Calculated properties

Calculations on KCo(C$_{2}$H$_{8}$N$_{2}$)(CO$_{3}$)$_{2}$·H$_{2}$O (#13) with r2SCAN+U+rVV10 yield a magnetic moment of 0.0 μB/atom.

Calculations on tetragonal BiOI (#129) with HSE06+D3 yield a magnetic moment of 0.0 μB/atom.

Calculations on GeO (#19) with DFT-r2SCAN yield a magnetic moment of 0.0 μB/atom.

Calculations on FeIr$_{3}$ (#221) with DFT-r2SCAN yield a magnetic moment of 0.0 μB/atom.

Calculations on SrIr (#63) with r2SCAN+rVV10 yield a magnetic moment of 0.0 μB/atom.

With DFT-r2SCAN, we obtain for Ce$_{3}$MgIr$_{8}$ (#160) a magnetic moment of 0.0 μB/atom.

Calculations on PbSc$_{16}$Ge$_{15}$O$_{56}$ (#166) with DFT-r2SCAN yield a magnetic moment of 0.0 μB/atom.

With DFT-r2SCAN, we obtain for F40Ga7RuSn8 (P-1) (remark: the magnetic order is undecided) a magnetic moment of 0.0 μB/atom.

With r2SCAN+D4, we obtain for Er$_{2}$SbI$_{2}$ (#164) (remark: 4f moments left out) a magnetic moment of 0.0 μB/atom.

With DFT-r2SCAN, we obtain for K$_{2}$Mo$_{2}$O$_{7}$ (#2) a magnetic moment of 0.0 μB/atom.

With DFT-r2SCAN, we obtain for YFe$_{6}$Ga$_{6}$ (#71) a magnetic moment of 1.0 μB/atom. Experiment gives YFe6Ga6 (alloy, I4/mmm) a saturation moment per atom of 0.6615 μB (magnetization).

With DFT-HSE06, we obtain for Pr$_{7}$ZrNi$_{8}$Bi$_{8}$ (#216) (remark: 4f moments left out) a magnetic moment of 0.0 μB/atom.

Calculations on VBr3 (R-3) with r2SCAN+rVV10 (remark: the magnetic order is undecided) yield a magnetic moment of 0.0 μB/atom.

With DFT-r2SCAN, we obtain for AcVO$_{3}$ (#221) a magnetic moment of 0.0 μB/atom.

With DFT-r2SCAN, we obtain for Tm2NiAs2 (P63/mmc) (remark: 4f moments left out) a magnetic moment of 0.0 μB/atom.

With DFT-r2SCAN, we obtain for breathing pyrochlore CuGaCr$_{4}$S$_{8}$ a magnetic moment of 0.0 μB/atom.